At the HSEsol level, Rb$_2$In$_2$(Te$_4$O$_{10}$)(TeO$_3$)$_2$ (P$\bar{1}$, No. 2) shows a unit-cell edge length a of 5.758 Å, a cell parameter along the b axis of 7.561 Å, a unit cell dimension c of 11.063 Å, a unit-cell parameter α of 78.78 °, a β of 89.59 ° and a γ of 72.16 °. According to HSEsol, corundum-type Mg$_4$Ta$_2$O$_9$ has a calculated smallest direct band-gap energy E$_g$,dir of 6.01 eV. According to DFT-HSE06, vacancy-ordered double perovskite cesium hexabromostannate(IV) (Fm$\bar{3}$m, No. 225) has a calculated smallest direct band-gap energy E$_g$,dir of 2.75 eV. At the revPBE+D3 level, Nowotny chimney-ladder Mn$_{15}$Si$_{26}$ shows a magnetization M of 0.00 Bohr magnetons per atom. At the rev-vdW-DF2 level, ilmenite magnesium titanium trioxide shows a ΔE$_f$ of -3.15 eV/atom. Experimentally, it has a formation enthalpy of -1572.6 kJ/mol (trigonal, 298 K). At the PET-OMAD, harmonic, on a structure that the potential relaxed and DFT didn't level, zinc-blende InAs (F-43m) (remark: without LO-TO splitting) shows a top zone-centre optical mode of 209 cm⁻¹. In experiments on InAs (F-43m), the highest zone-centre phonon is 216.3 cm⁻¹ (Raman line scan). According to B3LYP, rock-salt europium monotelluride (Fm$\bar{3}$m, No. 225) has a calculated band-gap energy of 2.12 eV. In experiments on EuTe (Fm-3m), the optical gap is 2.0 eV (4f-5d edge, optical spectroscopy). According to revTPSS, dhcp La (P63/mmc) has an aggregate shear modulus of 17.0 GPa, a Young's modulus of a randomly oriented polycrystal of 41.8 GPa, a ν (polycrystalline) of 0.228, a C11 of 50.6 GPa, a C12 of 18.3 GPa and a C13 of 8.9 GPa. In experiments on La (P63/mmc), the shear modulus is 15 GPa (298 K), the Young's modulus is 39 GPa (298 K) and the Poisson's ratio is 0.288 (A3 (hexagonal)). According to DFT-r2SCAN, rock-salt NaCl (Fm$\bar{3}$m, No. 225) has a compressional wave velocity v$_p$ of 4.79 km/s, a shear wave velocity of 2.79 km/s and a Debye characteristic temperature of 326 K. Experimentally, it has a longitudinal speed of sound of 4780 m/s, a transverse speed of sound of 2.59 km/s (halite) and a Debye temperature of 321 K (from elastic constants). According to revPBE, monoclinic TaNi$_3$ has a ΔE$_f$ of -0.35 eV/atom. At the G0W0@r2SCAN level, LiBaB$_9$O$_{15}$ (R$\bar{3}$c, No. 167) (r²SCAN-relaxed geometry) shows a calculated band-gap energy of 9.02 eV. At the r2SCAN+D4 level, LuCo$_3$B$_2$ (P6/mmm, No. 191) shows a Co spin moment of 0.56 μB. According to DFT-HSE06, chromium monoarsenide (CrAs) (Pnma, No. 62) has an aggregate shear modulus of 65.2 GPa, a Young's modulus of a randomly oriented polycrystal of 161 GPa, a ν (polycrystalline) of 0.235, a C11 of 178 GPa, a C12 of 71.2 GPa and a C13 of 68.2 GPa. According to LAK, GdCd$_4$O(BO$_3$)$_3$ (Cm, No. 8) has a magnetization M of 0.39 Bohr magnetons per atom. At the OFR2 level, NaCl-type sodium bromide shows a TO phonon frequency at Γ of 147 cm⁻¹. In experiments on NaBr (Fm-3m), the zone-centre TO phonon is 133 cm⁻¹ (table mostly at 300 K). According to AM05, monoclinic lithium metaborate has a calculated band-gap energy of 5.34 eV. When LiBO2 (P21/c) is measured, the optical gap is 7.56 eV (vacuum-UV transmission cutoff). At the OFR2 level, B20 PdGa shows a compressional wave velocity v$_p$ of 4.77 km/s, a shear wave velocity of 2.38 km/s and a Debye characteristic temperature of 325 K. According to DFT-PBEsol, Hf$_2$Au (I4/mmm, No. 139) has an atomic volume of 19.8 Å^3/atom. In the lab, Hf2Au (I4/mmm) shows a volume of 20.19 Å³/atom (diffraction). According to PBE0, distorted rutile molybdenum(IV) oxide has a calculated smallest direct band-gap energy E$_g$,dir of 1.29 eV. At the DFT-r2SCAN level, hardystonite (Ca$_2$ZnSi$_2$O$_7$) shows a calculated smallest direct band-gap energy E$_g$,dir of 5.01 eV. According to r2SCAN+D4, VCo$_3$ (P6$_3$/mmc, No. 194) has an atomic volume of 10.8 Å^3/atom. In the lab, VCo3 (P6/mmm) shows a volume of 11.21 Å³/atom (diffraction). According to r2SCAN+rVV10, rock-salt barium monotelluride has a calculated smallest direct band-gap energy E$_g$,dir of 2.28 eV. At the DFT-r2SCAN level, rhombohedral B4C (R-3m) shows a ΔE$_f$ of -0.04 eV/atom. In the lab, it shows a formation enthalpy of -17.1 kcal/mol (298 K). According to DFT-r2SCAN, chalcopyrite CuInSe2 (I-42d) has a ΔE$_f$ of -0.56 eV/atom. Experiment gives CuInSe2 (I-42d) a formation enthalpy of -200 kJ/mol.